HfMnAu4 (C2/m) (+3% shear strain between [010] and [100]) was studied in HSE06, where its magnetization M equals 0.77 μB/atom.

Within PET-OMAD-S (machine-learned potential), BaZrN2 (P4/nmm) is found to have an E_form of -1.42 eV per atom.

Experiment gives PbTiO3 (P4mm) a volume of 12.67 Å³/atom (158 K, diffraction). cubic PbTiO3 was studied in PET-MAD-S 1.6 (machine-learned potential), where its volume equals 12.2 Å^3/atom.

Ga2Al2BP5 (R3m) (+1.5% biaxial strain in the (10-10) plane) was studied in mBEEF, where its calculated E_g equals 1.20 eV.

Within PET-MAD-S 1.6 (machine-learned potential), Ti3Mo3Ge2Si (P-62m) (+2% uniaxial strain along [0001]) is found to have a volume of 15.6 Å^3/atom.

Ca3Ag2Ga (P4/mmm) was studied in PBEsol, where its lowest optical phonon frequency at Γ (imaginary shown as negative) equals 66.37 cm-1.

Within PBEsol, TaPO5 (P4/nmm) (on the lattice of TaSbO5) is found to have a static k value of 33.6.

Ga2SiS (I-42d) was studied in r2SCAN+D4, where its E_form equals -0.36 eV per atom.

Within vdW-DF-C09, ordered SnSe1.5S0.5 (Fmm2) is found to have an E_form of -0.33 eV per atom.

Ir5Pt3 (P4/mmm) (at 2.5 GPa) was studied in r2SCAN+SOC, where its D(E) averaged from about 0.2 eV below to about 0.2 eV above E_F equals 1.225 states/eV per atom.

Ba3SrHf2S8 (C2) was studied in PBEsol, where its volume equals 29.0 Å^3/atom.

Within AM05, TaNb2C3 (P-6m2) (remark: doubtful: it includes the strain energy of another functional's geometry) is found to have an E_form of -0.20 eV per atom.